At the vdW-DF-cx level, cubic Fe (Fm$\bar{3}$m) (remark: doubtful) shows a V/N of 10.0 Å³ per atom. Experimentally, it has a volume of 11.58 Å³/atom (diffraction).
According to HSE06@PBE, a (100)-oriented tetragonal Ga$_{3}$P$_{2}$As surface (I$\bar{4}$m2) (3.9 Å thick film) has an ionization potential (IP) of 5.70 eV.
At the DFT (LDA) level, the (100) facet of orthorhombic indium aluminum arsenide (In$_{2}$AlAs$_{3}$) (Imm2) (8.4 Å thick film) shows a calculated minimum direct band gap of 1.129 eV.
According to hybrid DFT (HSE06), substitutional niobium on the tungsten site (Nb$_{\mathrm{W}}$) in a sheet of WCu$_{2}$P$_{2}$Cl$_{2}$ (1 of 4 replaced) (remark: doubtful) has an EA of 3.95 eV.
According to DFT (r2SCAN), TiPtSi2 (Pmn21) has a lattice constant a of 3.990 Å, a unit cell dimension b of 5.661 Å, a c-axis length of 5.094 Å, a D$_{calc}$ of 8.635 g/cm³, an average nearest-neighbour interatomic distance of 2.544 Å and a shortest interatomic distance of 2.515 Å.
At the DFT (LDA) level, rhombohedral ruthenium palladium silicide (RuPdSi$_{4}$) (R$\bar{3}$m) shows a density of electronic states g(E) within roughly 0.4 eV on either side of the Fermi level of 0.366 states/eV per atom.
According to DFT-PBE, Fe substituting for Ir in CeIr2 (Fd-3m) (1 in 16) has a max. atomic spin moment m$_{s}$ of 2.328 μ_B.
According to PET-OMat-S (machine-learned potential), the (11$\bar{2}$0) facet of hexagonal RuPt intermetallic (P$\bar{6}$m2) (5.5 Å thick film) has a surface formation energy of 2.29 J m⁻².
At the DFT-PBEsol level, the (110) facet of tetragonal zirconium telluride (Zr$_{5}$Te$_{4}$) (I4/m) (7.6 Å thick film) shows a calculated bandgap energy of 0.00 eV.
At the PBE+D3(BJ) level, a (111)-oriented cubic Ag$_{2}$O surface (10.9 Å thick film) (remark: doubtful: it includes the strain energy of another functional's geometry) shows a surface formation energy of 0.74 J m⁻².
At the DFT (LDA) level, a two-dimensional crystal of Bi$_{3}$Sb$_{3}$Se$_{3}$TeS$_{5}$ (remark: doubtful) shows an EA of 5.15 eV.
According to PBE+D3(BJ), monoclinic ordered Hf$_{0.5}$Ti$_{0.5}$Cl$_{4}$ (P2) has a static dielectric constant of 6.3.
At the r²SCAN+D3(BJ) level, a sheet of As2Se3 (C2/m) (1 layer) shows an EA of 4.34 eV.
According to PBE+D3, a neutral tellurium vacancy (V$_{\mathrm{Te}}$) (site 6 of 6) in a sheet of BiSb$_{3}$Te$_{6}$ (supercell of 20 atoms) (remark: doubtful) has an EA of 4.34 eV.
According to DFT (r2SCAN), the (100) facet of tetragonal sodium aluminum germanide (NaAlGe) (P4/nmm) (10.5 Å thick film) has a density of electronic states g(E) within roughly 0.2 eV on either side of the Fermi level of 0.159 states/eV per atom.
At the DFT-PBE level, a (11$\bar{2}$0) thin film of AlBN$_{2}$ (around 8 Å thick, {110} surface in the parent cubic setting, substitutional As on the outermost Al sites) shows an ionization potential (IP) of 5.85 eV.